First-principles data

ordered Sn0.8Ge0.2SSe (P3m1), uniaxial strain ∥ [11-20]: -2% | PET-OMat-S+D3(BJ) (machine-learned potential) | volume 23.3 Å³ per atom
Sn2AuPd (P-3m1), uniaxial strain ∥ [0001]: +1% | DFT (PBE) | volume 22.1 Å³ per atom
ordered PtGe0.25Si0.75 (Cmc2_1), (001) plane strained biaxially by +1% | DFT (PBE) | volume 16.0 Å³ per atom
Ta2Re2SeTe7 (P3m1), at 3 GPa | rVV10 | volume 25.2 Å³ per atom
In2Ga2SSe3 (P3m1), -2% biaxial strain in the (0001) plane | PBE+D3(BJ) | volume 25.4 Å³ per atom
hexagonal close-packed Ag | PET-MAD-S 1.6 (machine-learned potential) | volume 17.5 Å³ per atom; vs observed: volume 17.81 Å³/atom (diffraction)
rock-salt AlAs (Fm-3m), (001) plane strained biaxially by +1.5% | LAK | volume 18.9 Å³ per atom; vs observed: unstrained AlAs (F-43m): volume 22.67 Å³/atom (diffraction)
ZrCl4 (P2/c) | PET-MAD-S 1.6+D3(BJ) (machine-learned potential) | volume 27.4 Å³ per atom; vs observed: volume 27.82 Å³/atom (diffraction)